First-principles data

crystal & symmetry & functional & result & experiment \\
\hline
MgPd2Ga & Fm-3m & hybrid DFT (HSE06) & stiffness matrix element C44 65.55 GPa; VRH Poisson's ratio 0.385 & - \\
K2PuCl6 & P-3m1 & hybrid DFT (HSE06) & V/N 30.8 Å^3/atom & K2PuCl6 (C2/m): volume = 31.14 Å³/atom (diffraction) \\